First-principles data

crystal	symmetry	theory	formation energy from the elements [eV atom⁻¹]	experiment
Pt14ZnGe	R3m	r2SCAN	-0.1	-
LiSr3AlSb2Se2	P2_1/c	r2SCAN+rVV10	-1.5	-
Y3Cu4Si4	Immm	r2SCAN	-0.7	-
CsRh4ZnAs3	P4/mmm	r2SCAN+rVV10	-0.5	-
TbVSi	P4/nmm	r2SCAN	-0.6	-
Cs8PtSn7I8O48	P312	r2SCANh	-1.1	-
MoGaSi	Fdd2	r2SCAN	-0.3	-
Rb2Si3O7	R-3m	r2SCAN	-2.7	-
YRh2	Fd-3m	r2SCAN	-0.8	formation enthalpy = -196.2 kJ/mol (powder, direct synthesis calorimetry at 1473 K)
Ba6Bi6ICl29	C2	HSEsol	-1.7	-
ThPa2Te9	P-1	optB86b-vdW	-0.8	-
Ca7Ge2S6	R-3m	r2SCAN+rVV10	-2.1	-